Crystal	Symmetry	Case	Theory	Volume [Å³ per atom]	experiment
Al2TiO5	Pnnm	+1% biaxial strain in the (010) plane	DFT (PBEsol)	11.9	-
cubic K2SnCl6	-	+2% (001) biaxial strain	DFT-LDA	25.4	unstrained K2SnCl6 (Fm-3m): volume 27.64 Å³/atom (diffraction)
cubic CaHfPb2O6	F-43m, No. 216	-	SevenNet-l3i5 (machine-learned potential)	14.7	-
Ti3MnPd4	P4/mmm	-	DFT (PBEsol)	14.4	-
trigonal Li2CdSTe	P3m1, No. 156	-	HSE06 hybrid DFT	22.4	-
cubic NSe2	Im-3, No. 204	-	PBEsol+D3(BJ)	19.5	-
tetragonal Ni3Pd	I4/mmm, No. 139	-	EAM (force field)	12.0	-
hexagonal Ti5Ge3C	P6_3/mcm, No. 193	-	MACE-MPA-0 (machine-learned potential)	14.5	-
hexagonal AuRhSe2	P6_3/mmc, No. 194	-	mBEEF	21.9	-
triclinic Cu2Ga2STe3	P1, No. 1	-	HSE06 hybrid DFT	25.2	-
TiVSnS6	R3	-	r²SCAN+rVV10	20.3	-
orthorhombic IrCr2SbO8	Cmmm, No. 65	-	CHGNet 0.3.0 (machine-learned potential)	11.0	-